Computed values

formula & symmetry & case & method & result & observed \\
\hline
PdSb3Zr2 & P-4m2 & (001)-plane biaxial strain: +3% & DFT-r2SCAN & lattice parameter along the a axis 4.073 Å; c lattice constant 8.429 Å; crystal density 7.767 g/cm3; mean NN distance 2.970 Å; minimum first-shell coordination distance d_min of Zr 3.005 Å; maximum first-shell Zr–neighbour separation r_max 3.083 Å & - \\
Cu3As (tricopper arsenide) & Pm-3m & - & DFT-HSE06 & lattice parameter along the a axis 4.593 Å; crystal density 4.550 g/cm3; mean NN distance 2.297 Å; average nearest-neighbor distance around As (CN = 6) 2.297 Å & Cu3As (hexagonal): density 8 g/cm³ \\
CoNiZn2 & I4/mmm & - & DFT-r2SCAN & lattice parameter along the a axis 4.014 Å; c lattice constant 5.676 Å; crystal density 9.017 g/cm3; mean NN distance 2.458 Å; average nearest-neighbor distance around Co (CN = 8) 2.458 Å & - \\
HfIrCu & Cmcm & - & DFT-r2SCAN & lattice parameter along the a axis 4.193 Å; b lattice parameter 9.088 Å; c lattice constant 5.058 Å; crystal density 14.96 g/cm3; mean NN distance 2.615 Å; minimum first-shell coordination distance d_min of Ir 2.610 Å & - \\
Ag4Sc & I4/m & - & DFT-r2SCAN & lattice parameter along the a axis 6.599 Å; c lattice constant 4.072 Å; crystal density 8.924 g/cm3; mean NN distance 2.912 Å; average nearest-neighbor distance around Sc (CN = 12) 2.928 Å & a = 6.574, c = 4.069 Å (diffraction) \\
InAlSeS & P3m1 & - & HSE06+D3 & lattice parameter along the a axis 3.781 Å; c lattice constant 8.355 Å; crystal density 4.059 g/cm3; mean NN distance 2.480 Å; average nearest-neighbor distance around In (CN = 4) 2.611 Å & - \\
MgCdSe2 & R3m & -1.2% uniaxial strain along [0001] & DFT-HSE06 & lattice parameter along the a axis 4.294 Å; c lattice constant 20.66 Å; crystal density 4.451 g/cm3; mean NN distance 2.589 Å; minimum first-shell coordination distance d_min of Cd 2.644 Å; maximum first-shell Cd–neighbour separation r_max 2.652 Å & - \\
TiV3 & P4/nmm & - & DFT-PBEsol & lattice parameter along the a axis 2.977 Å; c lattice constant 12.51 Å; crystal density 6.011 g/cm3; mean NN distance 2.578 Å & - \\
N6Zn & P21/c & - & r²SCAN+D3(BJ) & lattice parameter along the a axis 3.442 Å; b lattice parameter 16.08 Å; c lattice constant 7.318 Å; crystal density 2.633 g/cm3; mean NN distance 1.277 Å; conventional unit cell angle β 111.5 degrees & a = 3.459, b = 16.261 Å (experimental cell quoted from ICSD 430428, on the paper's own axes) \\
Pd2Au3In3 & P-62m & - & DFT-r2SCAN & lattice parameter along the a axis 7.215 Å; c lattice constant 3.272 Å; crystal density 12.93 g/cm3; mean NN distance 2.782 Å & - \\
AlCdInSe3Te & P1 & - & DFT-r2SCAN & lattice parameter along the a axis 5.887 Å; b lattice parameter 5.966 Å; c lattice constant 7.098 Å; crystal density 5.014 g/cm3; mean NN distance 2.506 Å & - \\
ordered SrS0.25Se0.75 & R-3m & - & DFT-r2SCAN & lattice parameter along the a axis 4.394 Å; c lattice constant 43.08 Å; crystal density 4.284 g/cm3; mean NN distance 3.100 Å & - \\
As2Ba2MnO2Zn2 & I4/mmm & - & DFT-r2SCAN & lattice parameter along the a axis 4.222 Å; crystal density 6.138 g/cm3; mean NN distance 2.458 Å & a = 4.243, c = 19.509 Å (Sr2Mn2As2O2 type, neutron diffraction) \\
ordered In0.2Al0.8P & R3m & at 3 GPa & DFT-HSE06 & lattice parameter along the a axis 3.886 Å; c lattice constant 47.70 Å; crystal density 3.015 g/cm3; mean NN distance 2.357 Å; minimum first-shell coordination distance d_min of P 2.329 Å; maximum first-shell P–neighbour separation r_max 2.518 Å & - \\
Hf2Zr2CN3 & P4mm & - & DFT-r2SCAN & lattice parameter along the a axis 3.245 Å; c lattice constant 9.181 Å; crystal density 10.20 g/cm3; mean NN distance 2.253 Å & - \\
AgHfSi & P-6m2 & - & DFT-r2SCAN & lattice parameter along the a axis 4.329 Å; c lattice constant 3.148 Å; crystal density 10.22 g/cm3; mean NN distance 2.651 Å & - \\
Mo2NiPt & Cmmm & - & DFT-r2SCAN & lattice parameter along the a axis 5.267 Å; b lattice parameter 8.065 Å; c lattice constant 2.667 Å; crystal density 13.07 g/cm3; mean NN distance 2.633 Å & - \\
rutile vanadium dioxide & - & - & DFT-r2SCAN & lattice parameter along the a axis 4.540 Å; c lattice constant 2.831 Å; crystal density 4.721 g/cm3; mean NN distance 1.910 Å; minimum first-shell coordination distance d_min of O 1.910 Å; maximum first-shell O–neighbour separation r_max 1.928 Å & a = 4.55, c = 2.86 Å (rutile R, high-temperature phase), density 4.65 g/cm³ (tetragonal, theoretical density) \\
Al2GaP2Sb & I-4m2 & - & DFT-r2SCAN & lattice parameter along the a axis 4.027 Å; c lattice constant 17.14 Å; crystal density 3.674 g/cm3; mean NN distance 2.436 Å; minimum first-shell coordination distance d_min of Sb 2.605 Å; maximum first-shell Sb–neighbour separation r_max 2.605 Å & - \\
BGa2P3 & P3m1 & (0001)-plane biaxial strain: -2.25% & DFT-r2SCAN & lattice parameter along the a axis 3.565 Å; c lattice constant 9.108 Å; crystal density 4.028 g/cm3; mean NN distance 2.142 Å; minimum first-shell coordination distance d_min of P 1.962 Å; maximum first-shell P–neighbour separation r_max 2.344 Å & - \\
AlBaCuSi2 & I-4m2 & - & DFT-r2SCAN & lattice parameter along the a axis 4.392 Å; c lattice constant 10.29 Å; crystal density 4.754 g/cm3; mean NN distance 2.699 Å; minimum first-shell coordination distance d_min of Si 2.512 Å; maximum first-shell Si–neighbour separation r_max 2.560 Å & - \\
LaLuO8V2 & I-4m2 & (001)-plane biaxial strain: -0.5% & DFT-r2SCAN & lattice parameter along the a axis 7.211 Å; c lattice constant 6.394 Å; crystal density 5.431 g/cm3; mean NN distance 1.815 Å; minimum first-shell coordination distance d_min of La 2.382 Å; maximum first-shell La–neighbour separation r_max 2.544 Å & - \\
CdK2O4Zr & I-4 & - & DFT-r2SCAN & lattice parameter along the a axis 6.012 Å; c lattice constant 8.227 Å; crystal density 3.862 g/cm3; mean NN distance 2.186 Å & - \\
GaAsO4 & C2221 & - & DFT-r2SCAN & lattice parameter along the a axis 7.047 Å; b lattice parameter 7.064 Å; c lattice constant 7.146 Å; crystal density 3.896 g/cm3; mean NN distance 1.708 Å; average nearest-neighbor distance around Ga (CN = 4) 1.831 Å & a = 7.059, b = 7.089, c = 7.098 Å (powder X-ray diffraction, on the paper's own axes); GaAsO4 (hexagonal, P3121): density 4.2 g/cm³ \\